tetragonal CdMoTeO₆ (P4̄2₁m) / PBE / atomic volume: 15.0 A^3/atom; vs lab value: volume = 14.07 Å³/atom (293 K, diffraction)
tetragonal YNi₂O₄ (I4₁/a), double counting: following, kelvin: 600 / PBEsol+DMFT at 600 K, paramagnetic / DMFT gap in the paramagnetic phase: 0.0 eV / largest screened local moment along one axis from paramagnetic DMFT: 1.4 μ_B / largest equal-time local moment along one axis in DMFT: 1.61 μ_B
monoclinic K₂Y₄Cu₄Se₉ (C2/m) / r²SCAN+rVV10 / atomic volume: 23.5 A^3/atom
rhombohedral Tl₂O (R3̄m) / r²SCAN+rVV10 / mean sound velocity (Debye average): 1.26 km s⁻¹ / max. P-wave velocity VP over all directions: 2.44 km s⁻¹ / minimum sound velocity over all directions: 0.96 km s⁻¹ / characteristic acoustic impedance of the polycrystalline material: 22.0 MRayl / Cahill minimum thermal conductivity κ_min at 300 K: 0.30 W/m·K
cubic Rb₂TcI₆ (Fm3̄m) / r2SCAN / atomic volume: 41.7 A^3/atom
FeVF6 (P2/c) / r²SCAN+rVV10 / theoretical density: 3.83 g/cc / signed distance to the hull of all other phases (positive above): -3 meV atom⁻¹ / cohesive energy: 4.87 eV atom⁻¹
monoclinic KTlCuFeS₃ (P2/c) / r2SCAN / largest atomic magnetic moment: 3.14 μ_B / Js: 0.00 T / energy advantage of parallel spin alignment over the best alternative arrangement: -557 meV per magnetic atom
rhombohedral LiBiTc₂O₆ (R3̄) / r2SCAN / largest atomic magnetic moment: 1.60 μ_B / Js: 0.00 T / energy advantage of parallel spin alignment over the best alternative arrangement: -211 meV per magnetic atom